r2SCAN+rVV10 shifted to the HSE06 gap gives Rb2BaCeS4 (Imma) a calculated absorption onset energy minus bandgap of 0.20 eV, a direct-transition absorption onset at α = 10 × 10⁴ cm⁻¹ of 2.54 eV, an α at 589 nm (direct transitions only) of 0.16 per μm and a limiting efficiency of a 0.5-micrometre-thick solar cell based on the direct absorption spectrum of 17.4 %.

HSE gives Ag5IO6 (R-3c) a calculated band gap of 1.10 eV. Measurements on it find a band gap of 1.4 eV (optical).

r²SCAN predicts that Ca2RhIn3 (P6_3/mmc) has a ħω_p (intraband, unscreened) of 3.79 eV, a smallest principal value of unscreened ħω_p of 3.41 eV, a first (lowest) plasmon energy of 12.04 eV, a Q_LSP (−ε′/ε″) at 633 nm of 0.28, a solar-weighted absorptance of an optically thick sample of 41 % and a fraction of daylight transmitted by a 10-nm-thick film of 25 %.

r²SCAN gives PtSb2 (Pnnm) a 400–700 nm absorption cross section per volume of a sphere in water in the small-particle limit of 7.9 μm²/μm³ and a 700–1350 nm absorption cross section per volume of a sphere in water in the small-particle limit of 2.4 μm²/μm³.